Computed values

DFT-r2SCAN gives Mn2SeSO8 [Amm2] a hole conductivity effective mass (directional harmonic mean) of 1.253 m0 and a largest atomic spin magnetic moment of 4.579 μB. DFT-PBEsol gives ZrSiS (zirconium silicon sulfide) [P4/nmm] an a-axis length of 3.515 Å, a lattice parameter c of 8.041 Å, a mass per unit volume of 5.061 g/cm3, a mean distance to the closest neighbouring atom of 2.585 Å, a minimum first-shell distance around S of 2.635 Å and a longest S–X distance (X = first-shell neighbor) of 2.813 Å. In the lab, it shows a = 3.55 Å (tetragonal) and a density of 4.91 g/cm³ (tetragonal, directly measured density). DFT-PBE predicts that LiAg [P3m1] has a N(E) within ~0.2 eV of E_F of 0.343 states/eV per atom and an avg. Fermi velocity v_F of 9.587 10⁵ m/s. DFT (LDA) gives CsTiSSe [Pmm2] a formation enthalpy of -1.07 eV atom⁻¹. DFT-PBE gives BaPbPI [Pmm2] a formation enthalpy of -0.69 eV atom⁻¹. r²SCAN0 gives ScAlN2 [Pna21] a calculated direct band gap of 5.417 eV. DFT-PBE predicts that Cd3Cu3P4 [P-42m] has a mass per unit volume of 5.461 g/cm3, a mean distance to the closest neighbouring atom of 2.464 Å, an a-axis length of 5.856 Å, a lattice parameter c of 5.780 Å and a Cu-site bond length averaged over the 4 nearest neighbours of 2.362 Å. DFT-PBE gives BePtS3 [Cmcm] (at 4 gigapascals) a mass per unit volume of 5.646 g/cm3, a mean distance to the closest neighbouring atom of 2.147 Å and an avg. 1NN shell distance (S site) of 2.129 Å. DFT-PBE gives Cd3Be3S4Se2 [P3m1] a mass per unit volume of 4.290 g/cm3, a mean distance to the closest neighbouring atom of 2.281 Å, an a-axis length of 3.851 Å, a lattice parameter c of 19.60 Å and a Be-site bond length averaged over the 4 nearest neighbours of 2.267 Å. DFT-r2SCAN gives HfTaTi2O8 [Pmmm] (-1% (001) biaxial strain) an atomic volume of 11.2 Å3/atom. AM05 gives WC-type tungsten mononitride ([1-100] axis strained uniaxially by +3.6%) a N(E) within ~0.2 eV of E_F of 0.534 states/eV per atom and an avg. Fermi velocity v_F of 6.741 10⁵ m/s. SCAN predicts that anatase-type zirconia has a calculated bandgap energy of 4.49 eV. Experimentally, ZrO2 (P21/c) has a band gap of 5.5 eV. DFT-PBEsol predicts that ordered Ga0.5Al0.5Sb [Cm] ([100] axis strained uniaxially by +2.4%) has an a-axis length of 14.75 Å, a b of 4.332 Å, a lattice parameter c of 14.96 Å, a mass per unit volume of 4.812 g/cm3, a mean distance to the closest neighbouring atom of 2.661 Å and a minimum first-shell distance around Ga of 2.655 Å. DFT-PBE gives LaGaAl2O6 [R3] an atomic volume of 10.7 Å3/atom. DFT-PBE predicts that ordered CuMnAs0.5Sb0.5 [P2_1/m] ([100] axis strained uniaxially by -3%) has a magnetic moment of 1.25 μB/atom. rev-vdW-DF2 gives PbBr2 (lead bromide) [Pnma] ([100] axis strained uniaxially by +1%) an atomic volume of 36.6 Å3/atom. PET-MAD-S 1.6 (machine-learned potential) predicts that InAuO [Cmme] (-1% (100) biaxial strain) has an atomic volume of 20.0 Å3/atom. SevenNet-0 (machine-learned potential) predicts that ordered Mg0.25Cd0.25Zn0.5S [P3m1] has an atomic volume of 22.4 Å3/atom. DFT-r2SCAN gives ordered Ba0.5Sr0.5TiO3 [P4/mmm] (remark: doubtful) a hole conductivity effective mass (directional harmonic mean) of 1.168 m0. DFT-PBE predicts that W3MoS8 [P-6m2] (-4.5% biaxial strain in the (0001) plane) has a calculated direct band gap of 1.935 eV. In the lab, Mo0.25W0.75S2 (alloy, P63/mmc) shows an optical gap of 1.9 eV (1 layer, reflectance contrast at room temperature). DFT-PBE gives CeMg [Pm-3m] (+0.8% uniaxial strain along [001]) an avg. Fermi velocity v_F of 0.958 10⁵ m/s, an E_strained − E_unstrained of 0.212 meV/atom and a tension-positive uniaxial stress of 0.182 GPa. DFT-PBEsol gives NbZrTi2Si4 [Pmmm] an atomic volume of 15.3 Å3/atom. DFT-PBE predicts that CoAuSi2 [Pmn2_1] ([100] axis strained uniaxially by -1.2%) has a N(E) within ~0.2 eV of E_F of 0.358 states/eV per atom, an E_strained − E_unstrained of 0.624 meV/atom and a tension-positive uniaxial stress of -1.221 GPa. DFT-HSE06 predicts that In6Sb5Bi [P-4m2] has a calculated bandgap energy of 0.00 eV. SevenNet-0 (machine-learned potential) gives Pb2RuSnO6 [P4/mmm] an atomic volume of 13.5 Å3/atom. DFT-PBE predicts that wurtzite zinc selenide has an elastic stiffness coefficient c33 of 113.2 GPa and an elastic stiffness coefficient c44 of 22.25 GPa. rev-vdW-DF2 gives ordered CsPbCl0.5Br2.5 [Fmm2] an electron effective mass of 0.23 m0. CHGNet 0.3.0 (machine-learned potential) gives CoF2 [P42/mnm] a bulk modulus of 79 GPa. Experimentally, it has a bulk modulus of 110.41 GPa (rutile, 298 K, adiabatic, Hill average from single-crystal elastic constants, ultrasonic pulse). GFN1-xTB (tight binding) predicts that Sn2GeSi [C2/m] (+3% biaxial strain in the (100) plane) has an E_strained − E_unstrained of 18.01 meV/atom and a mean in-plane stress (negative in compression) of 3.495 GPa. DFT (LDA) predicts that HfTiNbN3 [P3m1] has a N(E) within ~0.2 eV of E_F of 0.374 states/eV per atom. DFT (LDA) predicts that SnP (tin monophosphide) [Fm-3m] (in the unit cell of SnAs) has a bulk modulus of 52 GPa. MACE-MPA-0 (machine-learned potential) gives NiO (nickel oxide) [R-3m] a bulk modulus of 199 GPa. Experiment gives NiO (R-3m) a bulk modulus of 173.3 GPa (trigonal, single crystal, 296 K, adiabatic, Hill average, ultrasonic pulse).